DFT results

1. titanium(IV) oxide(001) surface (Pnma), 4.5-Å-thick slab: PBE IP 6.41 eV; vs lab value: TiO2 (P42/mnm): ionisation energy = 7.36 eV (single crystal, (001) face, photoelectron spectroscopy)
2. LaVN2F2 (Imma), (110) surface, 10.7 Å film: PW91 IP 5.27 eV
3. t-zirconium(IV) oxide(101) surface, 5.9-Å-thick slab: HSE06 IP 7.59 eV
4. In6Se5S (Cm), nanosheet, 2-layer: PBE+D3(BJ) (remark: doubtful) IP 5.65 eV
5. Cd3ZnO4 (C2/m), (010) surface, 4.9 Å film: r2SCAN0+D4 (remark: doubtful: the step to a band edge, which was taken from another method's bands, may not hold here) IP 5.38 eV
6. Y2Sc3N5(010) surface (Immm), 9.3-Å-thick slab: optB88-vdW IP 3.59 eV
7. Bi4Sb2Te9, nanosheet: BLYP IP 4.90 eV
8. Sc2Sb2SeTe5(010) surface (Cm), 8.0-Å-thick slab: HSE06 (remark: doubtful: the step to a band edge, which was taken from another method's bands, may not hold here) IP 5.14 eV
9. AlInGaPSb2(110) surface (C222_1), 11.5-Å-thick slab: PBEsol IP 4.43 eV
10. CuPt-ordered GaAlAs2 (R3m), (11-20) surface, 16.1 Å film: HSE06@PBE IP 5.48 eV
11. Sb2SSeTe (P21/m), (010) surface, 8.1 Å film: r²SCAN IP 5.16 eV
12. tungsten(IV) telluride, Mo at the W position (Mo_W) in a sheet, 1 out of 12: PBE IP 4.70 eV
13. monoclinic sodium nickel dioxide(100) surface, 5.0-Å-thick slab: LDA IP 6.79 eV
14. In2CS(11-20) surface (R3m), 7.6-Å-thick slab: LDA IP 5.14 eV
15. germanium(IV) oxide(110) surface (C222_1), 4.4-Å-thick slab: HSE06@PBE IP 9.66 eV
16. Cu2O (Pn-3m), (111) surface, 9.8 Å film: PBE IP 4.89 eV; vs lab value: ionisation energy = 5.78 eV ((111) face, 90 K, 6 eV laser photoemission)
17. MgCdSTe(11-20) surface (R3m), 8.6-Å-thick slab: PBEsol IP 5.80 eV
18. Al2TeSe, nanosheet: PBE0@PBE (remark: doubtful) IP 5.92 eV
19. Sn2GeSiO8(100) surface (Cmm2), 9.6-Å-thick slab: HSE06@PBE IP 8.34 eV
20. TiRuTe (F-43m), (110) surface, 8.6 Å film: r²SCAN IP 4.10 eV
21. cubic dimagnesium stannide(111) surface, 7.8-Å-thick slab: PBE+D3(BJ) (remark: doubtful: the cell isn't fully relaxed) IP 3.62 eV
22. AlGa2As3(11-20) surface (P3m1), 10.0-Å-thick slab: LDA IP 5.11 eV
23. niobium(III) nitride(110) surface (I4_1md), 6.2-Å-thick slab: PBE IP 2.96 eV
24. calcium difluoride, (010)-oriented film, thickness ≈ 7 Å, Br substituted for the outermost F: PBE IP 7.65 eV
25. Al2PAs(11-20) surface (R3m), 9.9-Å-thick slab: revTPSS IP 5.55 eV
26. GaNbS2Se2 (Pm), sheet, 1 layer: PBE (remark: doubtful) IP 5.42 eV
27. InGaSeTe (Cm), nanosheet, 1 monolayer: HSE06@PBE (remark: doubtful) IP 5.67 eV
28. θ-aluminum(III) oxide(100) surface (C2/m), 11.6-Å-thick slab: r²SCAN IP 7.29 eV
29. alpha-SnSe (Pnma), sheet, 4 layers: HSE06@PBE IP 4.61 eV; vs lab value: SnSe (orthorhombic (GeS-type, Pnma)): ionisation energy = 4.92 eV ((100) face, XPS secondary cut-off)
30. Cu2SnS3 (Cc), (010) surface, 5.8 Å film: r²SCAN IP 5.05 eV; vs lab value: Cu2SnS3 (Cc): ionisation energy = 5.18 eV (powder, photoemission yield spectroscopy)
31. CuPt-type InGaAs2(11-20) surface, 8.4-Å-thick slab: r²SCAN IP 5.20 eV
32. Si3As3N(0001) surface (P6_3/m), 9.6-Å-thick slab: PBE+D3 IP 5.20 eV